Q: What does optB88-vdW give for a neutral La monovacancy in lanthanum gallate [Imma] (30-atom host supercell, chemical potentials taken from the elemental phases) (remark: doubtful: it includes the strain energy of another functional's geometry)?
A: The formation enthalpy is 13.02 eV.

Task: estimate the GGA-PBE result for a neutral Co monovacancy in Co3NiSi8 [Pm-3m] (24 atoms per supercell).
Answer: near-Fermi-level density of states (DOS, window half-width ≈ 0.4 eV) 0.284 states/eV per atom

Q: What does PBE0@PBE give for the (110) surface of fluorite CdF2 [Fm-3m] (3.8 Å film)?
A: The E_vac − E_VBM is 9.90 eV.
Experimentally, CdF2 (Fm-3m) has an ionisation energy of 11.7 eV (photoemission threshold, Ar-sputtered and annealed surface, UPS).

Q: What does GGA-PBEsol give for the (11-20) face of beta-molybdenum disilicide (8.4 Å thick layer)?
A: The workfunction is 4.41 eV.
Experimentally, MoSi2 (I4/mmm) has a work function of 4.5 eV.

Task: estimate the GGA-PBEsol result for ordered ZnSn0.25Ge0.25Si0.5O3 [R3].
Answer: E_form -1.91 eV/atom

Q: What does r2SCAN+D3(BJ) give for a free-standing 2D crystal of gamma-gallium selenide (layer count 1)?
A: The E_vac − E_VBM is 6.06 eV.
In experiments on GaSe (phase not stated), the ionisation energy is 5.4 eV.

Q: What does GGA-PBE give for N at the O position in alpha-quartz germanium dioxide [P3121] (on 1 of 18 sublattice sites)?
A: The cell length a is 5.078 Å, the c-axis length is 5.767 Å, the average nearest-neighbor distance at the 2-coordinate dopant site is 1.853 Å and the ΔV/V (per-atom volumes) is 0.441 %.

Task: estimate the optB88-vdW result for the (100) face of orthorhombic ruthenium diboride (4.3 Å thick layer).
Answer: calculated E_g 0.00 eV
As measured, bulk RuB2 (orthorhombic layered, puckered boron honeycomb, Pmmn) has a band gap of 0 eV (metallic, no gap).

Q: What does PET-MAD-S 1.6+D3(BJ) (machine-learned potential) give for ordered Ta0.25Nb0.75P [C2]?
A: The arithmetic mean of the Voigt and Reuss shear moduli is 101.1 GPa, the E_VRH is 253.9 GPa, the max. Γ phonon freq. (computed cell) is 385.4 cm-1 and the mixing energy relative to NbP and TaP in the I41md structure is -0.705 meV per atom.

Q: What does GGA-PBEsol give for HfWO5 [Pmc21]?
A: The E_form is -2.49 eV/atom.

Q: What does LAK give for Li4Mg3Cd [R-3m]?
A: The near-Fermi-level density of states (DOS, window half-width ≈ 0.4 eV) is 0.344 states/eV per atom.

Q: What does PBE+D3(BJ) give for a free-standing 2D crystal of 4H-tin disulfide (layer count 1)?
A: The cleavage energy is 0.32 J/m^2.